When a sulfur dopant on an arsenic site (SAs) in Al<sub>5</sub>P<sub>4</sub>As in R3m, No. 160 (on 1 of 4 sublattice sites) is calculated with DFT-LDA, the theoretical largest E<sub>g</sub> near the Fermi energy is 1.321 eV and the theoretical ε(lowest unoccupied) − ε(highest occupied) is 0.000 eV.
When the RbGaF<sub>4</sub>(100) surface in I-4m2, No. 119 (11.1-Å-thick slab) is calculated with DFT-LDA, the mean NN distance is 1.969 Å, the film thickness t from the outermost nuclear positions is 10.02 Å and the shortest nearest-neighbor distance is 1.806 Å.
We ran PBE+U on a sheet of MnPtSe2S2 and found that its net magnetic moment μ is 0.50 μB/atom.
We ran r2SCAN meta-GGA on the HfZr<sub>3</sub>(11-20) surface in P-6m2, No. 187 (9.5-Å-thick slab) and found that its theoretical bandgap is 0.00 eV.
When Ga6P5N in P31m is calculated with revPBE+D3(BJ) (remark: doubtful: it includes the strain energy of another functional's geometry), the ΔH<sub>mix</sub> relative to GaN (P63mc) and GaP (P63mc) is 56.41 meV per atom.
When a sheet of TaWS4 in Cm (4 layers) is calculated with vdW-DF-cx, the electronic DOS in a window of about ±0.2 eV centered on the Fermi energy is 0.411 states/eV per atom.
We ran HSE06@PBE on Ga<sub>2</sub>Al<sub>3</sub>P<sub>5</sub> in Cm, No. 8 and found that its theoretical bandgap is 2.28 eV.
We ran DFT (PBE) on neutral antisite hafnium on the titanium sublattice (HfTi) (site 1 of 2) in HfZrTi<sub>2</sub>O<sub>8</sub> in P2, No. 3 (36-site supercell, all Δμ = 0 relative to the elemental phases) (remark: doubtful) and found that its defect formation enthalpy ΔH<sub>f</sub> is -1.14 eV.
We ran r2SCAN+D4 on the HgMgSeTe(11-20) surface in R3m, No. 160 (9.0-Å-thick slab) (remark: doubtful: it includes the strain energy of another functional's geometry) and found that its surface energy σ is 0.34 J/m2.
When the HgZnS<sub>2</sub>(10-10) surface in P6<sub>3</sub>mc, No. 186 (3.4-Å-thick slab) is calculated with HSE06 hybrid DFT, the theoretical E<sub>g</sub>^dir is 2.361 eV.
We ran r2SCAN meta-GGA on the β-trisilicon tetranitride(0001) surface in P6<sub>3</sub>/m, No. 176 (5.8-Å-thick slab) and found that its ionization potential is 6.35 eV.
When the (001) surface of rock-salt SnSe in Fm-3m (6.0 Å film) is calculated with DFT (PBEsol), the conduction band minimum below the vacuum level is 3.57 eV. In experiments on SnSe (orthorhombic (GeS-type, Pnma)), the electron affinity is 4.03 eV ((100) face, photoemission plus optical absorption).